First-principles data

r2SCAN meta-GGA predicts that a dilute Cu solute in Pt11CuGe24 in P2/m has a heat of solution of the dopant of 0.44 eV, a heat of solution of the dopant at saturation of 0.44 eV, a change of volume by one atom of the dopant of -2.8 Å³ and a binding energy of the dopant with a vacancy of 0.31 eV.
r2SCAN meta-GGA gives HgGa2O4 in No. 227 a density of 8.14 g/cm³, an energy above competing phases of 44 meV/atom and a cohesive energy of 4.03 eV/atom.
r2SCAN meta-GGA gives the (01-12) surface of Sc5SbTe4 in R-3m (remark: on (01−12), next to Sc) a barrier to splitting adsorbed H2 in r2SCAN of 0.13 eV, a transition-state energy for splitting H2 in r2SCAN of -0.11 eV and an energy of H2's fragments side by side in r2SCAN of -0.50 eV.
revTPSS gives Mo3Ir in No. 223 a formation energy of -0.08 eV/atom.
HSE06 hybrid DFT predicts that Sr10O(PO4)6 in No. 143 has a net magnetic moment of 0.00 μB/atom.
HSE06 hybrid DFT predicts that copper zinc silicon sulfide in No. 7 has a theoretical band gap of 3.11 eV. In experiments on Cu2ZnSiS4 (wurtz-stannite, Pmn21), the band gap is 2.97 eV (300 K, indirect).
r2SCAN+rVV10 predicts that 1T-NbS2 in P-3m1 has a bulk modulus of 47 GPa. Experiment gives NbS2 (3-layer polytype, R3m) a bulk modulus of 57 GPa (powder X-ray diffraction in a diamond anvil cell to 14 GPa).
r2SCAN meta-GGA gives the CsLiZn3O4(40-1) surface in No. 8 (remark: may be polar) a surface energy of 0.51 J/m2.
r2SCAN meta-GGA gives Na2ZnSnS4 in Pc a bulk modulus of 34 GPa.
r2SCAN meta-GGA gives Sc3AuN in Imma a shear modulus of 62 GPa and a Young's modulus of 160 GPa.
r2SCAN meta-GGA gives ZrAsTe in No. 71 a formation energy of -1.02 eV/atom.
r2SCAN+rVV10 gives the OsAl(111) surface in No. 221 a surface energy of 3.01 J/m2.
r2SCAN+rVV10 predicts that Ca2Zn5Ge in No. 11 has a bulk modulus of 64 GPa.
r2SCAN meta-GGA gives La3Al5O12 garnet a bulk modulus of 172 GPa.
DD-r2SCANH with spin-orbit coupling predicts that AgCuCdGeSe4 in No. 82 has a theoretical band gap of 0.59 eV.
r2SCAN meta-GGA gives an O interstitial (O_i) in ordered Sc1.5In0.5N in No. 194 a binding energy of one added O atom of 4.23 eV, a volume that one added O atom takes up of 8.5 Å³ and a change of the cell's net moment with one O atom added of 0.00 μB.
r2SCAN meta-GGA gives Ba4AuSi3 in No. 25 a density of 5.29 g/cm³, an energy above competing phases of 67 meV/atom, a cohesive energy of 3.72 eV/atom and a states at Fermi level of 0.47 per eV per atom.
r2SCAN+rVV10 gives Cu2Sn in No. 129 a bulk modulus of 111 GPa.
r2SCAN+rVV10 gives thortveitite-type scandium pyrogermanate a density of 4.24 g/cm³, an energy above competing phases of 37 meV/atom and a cohesive energy of 6.13 eV/atom.
r2SCAN meta-GGA gives Ba6Ir in No. 62 an elongation of the equilibrium shape of 1.01, a flatness of the equilibrium shape of 1.026, a share of the equilibrium shape on its main form of face of 29 %, a mean surface energy of the equilibrium shape of 0.29 J/m², a formation energy of a 5 nm particle of -0.058 eV per atom and a sphericity of the equilibrium shape of 0.94.
the study of doping limits (r2SCAN, against HSE06's band edges) predicts that Cu3TeS3Cl in No. 160 has a n-type doping limit below the conduction-band bottom of 1.02 eV and a p-type doping limit above the valence-band top of -0.06 eV.
r2SCAN meta-GGA gives KMgSb in No. 129 a density of 3.22 g/cm³, an energy above competing phases of -125 meV/atom and a cohesive energy of 2.45 eV/atom.
r2SCAN meta-GGA gives Gd3Te4 in No. 12 a shear modulus of 25 GPa and a Young's modulus of 60 GPa.
r2SCAN meta-GGA predicts that Hf6In2N in P-3m1 has a formation energy of -0.58 eV/atom.